| Crystal | Case | Method | Computed Eg [eV] | expt. |
|---|---|---|---|---|
| tellurium-I (0001) surface | 11.9 Å film | revPBE | 0.00 | bulk Te (P3121): band gap = 0.33 eV |